r²SCAN predicts that delafossite CuRhO2 [R-3m] has a ΔE_f of -0.79 eV/atom.
r²SCAN predicts that cubic SrOs4Sb12 [Im-3] has a ΔE_f of -0.20 eV/atom.
r²SCAN gives rhombohedral In(H2PO2)3 [R-3] a V/N of 11.4 A^3/atom.
r2SCAN+rVV10 predicts that orthorhombic TlCuThSe3 [Cmcm] (remark: without LO-TO splitting) has a highest-frequency Γ mode without LO–TO splitting of 210 cm-1.
r2SCAN+D4 with independent particles and HSE06's gap predicts that tetragonal tungsten(VI) oxytetrachloride [P4] has a difference in optical absorption threshold between polarizations of 0.93 eV.
r²SCAN predicts that tetragonal YMnH8 [I-4m2] has a net spin moment of 0.00 μB/atom.
r2SCAN+rVV10 predicts that orthorhombic caesium selenide [Pnma] has a hole effective mass in the heaviest direction of 4.24 m0, a vertical energy spacing from the valence band edge to the next band below of 0.06 eV, a minimum interband spacing to the next-higher band over near-edge electron states of 0.32 eV and a smallest energy separation to the next band among states near the valence band maximum of 0.00 eV.
PBEsol, for the best-conducting or the mean polarisation gives orthorhombic RaAu [Cmcm] (wavelength: 633, thickness: 10) (remark: above a zero of ε1 at 3.79 eV that is too damped to count) a lowest plasmon excitation energy (polarization-averaged or polarized along the best-conducting direction) of 6.84 eV.
r2SCAN+rVV10 gives tetragonal Pb3LaO4Cl [I4mm] a V/N of 19.9 A^3/atom.
HSE predicts that CsLiSn2O3 [R-3c] has a calculated smallest direct gap of 2.72 eV.
r²SCAN gives Tl2Ba3N4 [Pnna] a density of 7.58 g/cm³, an energy relative to the most stable decomposition products of 534 meV per atom and an atomization energy per atom of 3.36 eV/atom.
GGA-PBEsol predicts that Ti3TcC2As2 [P3m1] has a calculated VBM–CBM gap of 0.00 eV.
r2SCAN+rVV10, for the best-conducting or the mean polarisation predicts that PdBr2F [Immm] has a photon energy at which the imaginary part of the interband dielectric function reaches 1 (highest-conductivity polarization or polarization average) of 1.02 eV.
Measurements on BiSI (Pnma) find a formation enthalpy of -116.3 kJ/mol (powder, 298 K, decomposition pressure measurements). r2SCAN+rVV10 predicts that demicheleite-(I) (bismuth sulfide iodide) has a ΔE_f of -0.50 eV/atom.
r²SCAN predicts that CuBS2 [I-42d] has a ΔE_f of -0.45 eV/atom.
When CsAu(IO3)4 (C2) is measured, the band gap is 2.6 eV. HSE gives monoclinic CsAu(IO3)4 [C2] a calculated VBM–CBM gap of 3.70 eV.